Relaxed structures from a DFT study of O on C's site in C (Fd-3m)

They can include metastable forms and reference structures, such as a clean host or a free molecule. Learned potentials proposed many of the starting structures, and made any amorphous part.

A periodic cell (C127O, charge +1, atomic moments summing to 0.6 μB), relaxed in r2SCAN with forces of up to 0.25 eV/Å left:
128
Lattice="7.1195 -7.1195 0 7.1195 0 7.1195 0 -7.1195 7.1195" pbc="T T T"
C 4.874 -3.987 1.344
C 3.117 -2.226 1.338
C 1.408 -0.467 1.362
C 6.549 -5.643 1.475
C 7.556 -8.434 2.211
C 5.772 -6.663 2.233
C 3.99 -4.888 2.23
C 2.218 -3.111 2.226
C 6.674 -7.551 3.114
C 4.874 -5.774 3.13
C 8.449 -5.779 3.12
C 3.106 -3.999 3.119
C 6.663 -3.984 3.134
C 1.335 -2.217 3.113
C 4.887 -2.219 3.115
C 3.117 -0.443 3.121
C 7.557 -10.231 4.007
C 5.783 -8.45 4.003
C 9.338 -8.449 4.006
C 3.997 -6.674 4.009
C 7.561 -6.668 4.008
C 2.218 -4.893 4.008
C 5.776 -4.889 4.013
C 3.997 -3.111 4.007
C 6.673 -9.341 4.897
C 4.895 -7.561 4.895
C 8.45 -7.56 4.897
C 3.117 -5.78 4.893
C 6.672 -5.78 4.898
C 10.23 -5.781 4.898
C 1.335 -4.005 4.901
C 4.887 -4.003 4.899
C 8.451 -4.001 4.897
C 3.106 -2.224 4.895
C 6.663 -2.238 4.88
C 4.874 -0.448 4.883
C 7.556 -12.027 5.803
C 5.783 -10.234 5.788
C 9.337 -10.231 5.788
C 4.007 -8.454 5.784
C 7.56 -8.451 5.787
C 11.11 -8.454 5.784
C 2.236 -6.679 5.78
C 5.782 -6.671 5.786
C 9.338 -6.67 5.787
C 4.001 -4.892 5.788
C 7.56 -4.891 5.787
C 5.776 -3.118 5.785
C 6.549 -0.579 6.539
C 6.674 -11.124 6.686
C 4.895 -9.342 6.677
C 8.45 -9.34 6.678
C 3.125 -7.563 6.674
C 6.672 -7.561 6.676
C 10.227 -7.561 6.676
C 1.408 -5.756 6.652
C 4.896 -5.781 6.677
C 8.45 -5.781 6.677
C 12.01 -5.786 6.682
C 3.117 -3.997 6.676
C 6.671 -4.002 6.676
C 10.23 -4.002 6.677
C 4.874 -2.235 6.67
C 8.449 -2.224 6.675
O 7.734 -13.791 7.567
C 5.772 -12.004 7.574
C 9.355 -12.003 7.574
C 3.997 -10.228 7.564
C 7.56 -10.23 7.569
C 11.117 -10.233 7.569
C 2.236 -8.458 7.559
C 5.782 -8.451 7.567
C 9.338 -8.45 7.567
C 12.891 -8.457 7.559
C 4.008 -6.671 7.567
C 7.559 -6.671 7.567
C 11.116 -6.671 7.567
C 5.782 -4.891 7.567
C 9.338 -4.891 7.566
C 7.56 -3.112 7.564
C 6.674 -2.218 8.447
C 8.449 -11.118 8.458
C 6.672 -9.339 8.457
C 10.23 -9.34 8.456
C 4.895 -7.561 8.457
C 8.45 -7.561 8.456
C 12.01 -7.555 8.451
C 3.125 -5.778 8.459
C 6.672 -5.78 8.457
C 10.227 -5.78 8.457
C 4.895 -4 8.457
C 8.45 -4.001 8.456
C 11.126 -12.007 9.35
C 5.776 -10.224 9.349
C 9.341 -10.23 9.348
C 12.902 -10.227 9.345
C 7.56 -8.451 9.347
C 4.001 -8.45 9.345
C 11.121 -8.45 9.345
C 5.782 -6.671 9.347
C 9.338 -6.672 9.346
C 7.56 -4.891 9.347
C 9.355 -13.783 9.354
C 7.553 -11.994 9.363
C 10.234 -11.119 10.238
C 8.451 -9.34 10.236
C 12.014 -9.339 10.235
C 6.671 -7.562 10.235
C 10.23 -7.561 10.236
C 4.895 -5.781 10.238
C 8.45 -5.782 10.236
C 6.673 -4.001 10.236
C 11.117 -13.787 11.124
C 9.341 -12.008 11.127
C 12.902 -12.012 11.13
C 7.56 -10.23 11.126
C 11.123 -10.231 11.126
C 5.776 -8.453 11.12
C 9.341 -8.453 11.126
C 7.56 -6.673 11.126
C 12.014 -11.123 12.018
C 10.234 -9.342 12.015
C 8.449 -7.562 12.013
C 6.674 -5.79 12.02
C 12.891 -13.798 12.9
C 11.121 -12.012 12.907
C 9.341 -10.231 12.904
C 7.553 -8.467 12.89

A periodic cell (C127O, net moment 2 μB), relaxed in DD-RSH-CAM with forces of up to 0.35 eV/Å left:
128
Lattice="7.1195 -7.1195 0 7.1195 0 7.1195 0 -7.1195 7.1195" pbc="T T T"
C 4.865 -3.981 1.337
C 3.119 -2.224 1.334
C 1.433 -0.438 1.333
C 6.501 -5.625 1.492
C 7.562 -8.418 2.194
C 5.753 -6.655 2.239
C 3.986 -4.888 2.23
C 2.218 -3.108 2.224
C 6.671 -7.545 3.103
C 4.865 -5.781 3.137
C 8.447 -5.78 3.112
C 3.103 -3.999 3.119
C 6.67 -3.985 3.133
C 1.333 -2.21 3.106
C 4.888 -2.22 3.116
C 3.119 -0.439 3.12
C 7.559 -10.231 4.007
C 5.785 -8.448 3.999
C 9.337 -8.447 4.004
C 3.993 -6.671 4.013
C 7.559 -6.668 4.002
C 2.218 -4.894 4.011
C 5.774 -4.889 4.012
C 3.994 -3.111 4.007
C 6.673 -9.343 4.895
C 4.898 -7.561 4.893
C 8.448 -7.56 4.894
C 3.119 -5.783 4.894
C 6.671 -5.779 4.895
C 10.228 -5.78 4.896
C 1.333 -4.012 4.909
C 4.889 -4.002 4.898
C 8.449 -4 4.896
C 3.103 -2.223 4.895
C 6.67 -2.238 4.88
C 4.865 -0.441 4.877
C 7.561 -12.043 5.82
C 5.785 -10.239 5.79
C 9.337 -10.234 5.79
C 4.014 -8.456 5.782
C 7.559 -8.453 5.785
C 11.105 -8.454 5.783
C 2.25 -6.676 5.775
C 5.784 -6.671 5.785
C 9.336 -6.67 5.785
C 4.003 -4.891 5.787
C 7.558 -4.89 5.786
C 5.773 -3.116 5.785
C 6.501 -0.597 6.522
C 6.672 -11.135 6.692
C 4.898 -9.345 6.677
C 8.448 -9.344 6.678
C 3.137 -7.567 6.67
C 6.674 -7.562 6.676
C 10.223 -7.562 6.676
C 1.433 -5.785 6.681
C 4.899 -5.78 6.676
C 8.449 -5.78 6.676
C 12.006 -5.786 6.682
C 3.119 -3.998 6.68
C 6.671 -3.999 6.675
C 10.227 -4 6.677
C 4.865 -2.241 6.677
C 8.447 -2.217 6.676
O 7.893 -13.79 7.567
C 5.753 -11.998 7.583
C 9.369 -11.999 7.573
C 3.993 -10.225 7.567
C 7.559 -10.236 7.569
C 11.112 -10.237 7.567
C 2.25 -8.462 7.561
C 5.784 -8.452 7.566
C 9.335 -8.453 7.567
C 12.872 -8.463 7.551
C 4.015 -6.671 7.567
C 7.559 -6.671 7.567
C 11.112 -6.671 7.567
C 5.784 -4.889 7.567
C 9.335 -4.89 7.566
C 7.559 -3.106 7.564
C 6.672 -2.207 8.441
C 8.447 -11.125 8.457
C 6.671 -9.342 8.458
C 10.228 -9.342 8.457
C 4.899 -7.562 8.458
C 8.449 -7.562 8.457
C 12.006 -7.556 8.451
C 3.137 -5.775 8.463
C 6.673 -5.78 8.458
C 10.223 -5.78 8.457
C 4.897 -3.997 8.457
C 8.448 -3.998 8.456
C 5.774 -10.226 9.349
C 9.338 -10.232 9.348
C 12.905 -10.222 9.344
C 4.003 -8.451 9.346
C 7.559 -8.451 9.348
C 11.118 -8.449 9.345
C 5.784 -6.671 9.348
C 9.335 -6.671 9.348
C 7.559 -4.889 9.348
C 9.369 -13.785 9.358
C 7.538 -11.996 9.361
C 11.133 -12.006 9.352
C 10.234 -11.12 10.237
C 8.449 -9.342 10.238
C 12.013 -9.338 10.233
C 6.671 -7.562 10.238
C 10.228 -7.561 10.237
C 4.898 -5.781 10.241
C 8.448 -5.782 10.24
C 6.672 -3.999 10.238
C 11.112 -13.79 11.12
C 9.338 -12.009 11.125
C 12.905 -12.013 11.135
C 7.556 -10.231 11.126
C 11.122 -10.23 11.127
C 5.773 -8.453 11.122
C 9.338 -8.452 11.128
C 7.559 -6.674 11.131
C 12.013 -11.123 12.019
C 10.233 -9.341 12.016
C 8.447 -7.562 12.021
C 6.672 -5.797 12.031
C 12.873 -13.807 12.894
C 11.118 -12.012 12.908
C 9.337 -10.229 12.905
C 7.538 -8.466 12.892
